r2SCAN+D4 predicts that CF4 phase II (at 4 GPa) has a cell volume per atom of 10.1 A^3/atom. Experiment gives CF4 (C2/c) at ambient pressure a volume of 13.32 Å³/atom (diffraction).
r²SCAN gives BaAlGaB2O7 (R3, no. 146) (+1.2% uniaxial strain along [11-20]) a cell volume per atom of 15.2 A^3/atom.
GGA-PBEsol gives K2ScSbTe3S (Pm, no. 6) (-1.2% uniaxial strain along [001]) a cell volume per atom of 30.7 A^3/atom.
HSE predicts that WTi3N4 (P3m1, no. 156) has a cell volume per atom of 11.8 A^3/atom.
PET-OMAD-S (machine-learned potential) predicts that LuScIn4S8 (C2/m, no. 12) (-3% biaxial strain in the (010) plane) has a cell volume per atom of 23.0 A^3/atom.
GGA-PBEsol predicts that CdSiAsP (I212121, no. 24) has a cell volume per atom of 22.2 A^3/atom.
DFT-LDA predicts that B1 InN (+1% uniaxial strain along [111]) has a cell volume per atom of 12.4 A^3/atom. As measured, unstrained InN (P63mc) has a volume of 15.39 Å³/atom (diffraction).
rev-vdW-DF2 predicts that HfS3 (P21/m, no. 11) has a cell volume per atom of 20.4 A^3/atom.